Formula	Symmetry	Method	Result	measured
Au3AgIn5	#119	PET-OMat-S (machine-learned potential)	shear modulus (Hill average) 13.42 GPa; Young's modulus (Hill average) 37.17 GPa; elastic constant C11 76.32 GPa; elastic constant C12 38.65 GPa; elastic constant C13 45.40 GPa; elastic constant C33 71.63 GPa	-
FeCoPt6	#225	MACE-MPA-0 (machine-learned potential)	shear modulus (Hill average) 95.91 GPa; Young's modulus (Hill average) 255.0 GPa; elastic constant C11 340.3 GPa; elastic constant C12 203.7 GPa; elastic constant C44 120.4 GPa; Poisson's ratio (Hill average) 0.330	-
InBSb2	#156	MACE-MPA-0 (machine-learned potential)	shear modulus (Hill average) 17.99 GPa; Young's modulus (Hill average) 47.79 GPa; elastic constant C11 58.52 GPa; elastic constant C12 24.46 GPa; elastic constant C13 49.18 GPa; elastic constant C33 109.5 GPa	-
CoOsF6	#148	GGA-PBEsol	shear modulus (Hill average) 22.01 GPa; Young's modulus (Hill average) 46.31 GPa; elastic constant C11 41.89 GPa; elastic constant C12 -12.51 GPa; elastic constant C13 15.72 GPa; elastic constant C33 56.60 GPa	-
Cs2MgBr4	#139	GGA-PBEsol	shear modulus (Hill average) 7.55 GPa; Young's modulus (Hill average) 19.78 GPa; elastic constant C11 33.72 GPa; elastic constant C12 8.47 GPa; elastic constant C13 9.63 GPa; elastic constant C33 32.83 GPa	-
K3F2Br	#71	PET-MAD-S 1.6 (machine-learned potential)	shear modulus (Hill average) 12.07 GPa; Young's modulus (Hill average) 30.97 GPa; Poisson's ratio (Hill average) 0.283; longitudinal speed of sound in a polycrystal 3.936 km/s; transverse speed of sound in a polycrystal 2.165 km/s; elastic Debye temperature 244.8 K	-
Rh8Pd	#139	PET-OMat-S (machine-learned potential)	shear modulus (Hill average) 126.8 GPa; Young's modulus (Hill average) 322.3 GPa; elastic constant C11 415.3 GPa; elastic constant C12 117.2 GPa; elastic constant C13 168.7 GPa; elastic constant C33 366.2 GPa	-
Mg3Zn3S4Se2	P3m1	MACE-MPA-0 (machine-learned potential)	shear modulus (Hill average) 21.50 GPa; Young's modulus (Hill average) 57.21 GPa; elastic constant C11 88.27 GPa; elastic constant C12 43.35 GPa; elastic constant C13 36.35 GPa; elastic constant C33 97.12 GPa	-
Sr2NiF6	#164	GGA-PBEsol	shear modulus (Hill average) 37.94 GPa; Young's modulus (Hill average) 99.62 GPa; elastic constant C11 134.6 GPa; elastic constant C12 55.28 GPa; elastic constant C13 69.79 GPa; elastic constant C33 141.2 GPa	-
Fe3Si	Fm-3m	SevenNet-0 (machine-learned potential)	shear modulus (Hill average) 53.73 GPa; Young's modulus (Hill average) 147.8 GPa; elastic constant C11 306.0 GPa; elastic constant C12 102.0 GPa; elastic constant C13 184.3 GPa; elastic constant C33 225.6 GPa	shear modulus 88 GPa (experimental value quoted from Rausch and Kayser), Young's modulus 203.07 GPa, C11 232 GPa (single crystal, 293 K, ultrasonic), C12 156 GPa (single crystal, 293 K, ultrasonic)
Zr6Ni2Li3CuAl6	#174	MACE-MPA-0 (machine-learned potential)	shear modulus (Hill average) 48.88 GPa; Young's modulus (Hill average) 126.5 GPa; highest zone-centre vibration of the computed cell 429.8 cm⁻¹; energy of mixing from Zr3NiCu2Al3 and Zr3NiLi2Al3 in the P-62m structure 1.273 meV/atom; Poisson's ratio (Hill average) 0.294; longitudinal speed of sound in a polycrystal 5.755 km/s	-
Rb6TeSF2	#225	HSE	shear modulus (Hill average) 12.29 GPa; Young's modulus (Hill average) 30.40 GPa; Poisson's ratio (Hill average) 0.237; longitudinal speed of sound in a polycrystal 3.131 km/s; transverse speed of sound in a polycrystal 1.838 km/s; elastic Debye temperature 190.2 K	-
IrNiO4	#13	PET-OMat-S (machine-learned potential)	shear modulus (Hill average) 75.80 GPa; Young's modulus (Hill average) 194.1 GPa; Poisson's ratio (Hill average) 0.280; longitudinal speed of sound in a polycrystal 5.525 km/s; transverse speed of sound in a polycrystal 3.052 km/s; elastic Debye temperature 459.3 K	-
Ba2Cu3AgO4	#12	MACE-MPA-0 (machine-learned potential)	shear modulus (Hill average) 16.77 GPa; Young's modulus (Hill average) 45.99 GPa; highest zone-centre vibration of the computed cell 564.4 cm⁻¹; energy of mixing from BaCu2O2 and BaAg2O2 in the I41/amd structure -2.005 meV/atom; Poisson's ratio (Hill average) 0.371; longitudinal speed of sound in a polycrystal 3.688 km/s	-
PbCd3Se4	Pm	MACE-MPA-0+D3(BJ) (machine-learned potential)	shear modulus (Hill average) 7.52 GPa; Young's modulus (Hill average) 20.51 GPa; Poisson's ratio (Hill average) 0.363	-
FrRb2Br3	P-3m1	PET-MAD-S 1.6 (machine-learned potential)	shear modulus (Hill average) 4.89 GPa; Young's modulus (Hill average) 12.76 GPa; elastic constant C11 16.91 GPa; elastic constant C12 5.41 GPa; elastic constant C13 9.42 GPa; elastic constant C33 15.49 GPa	-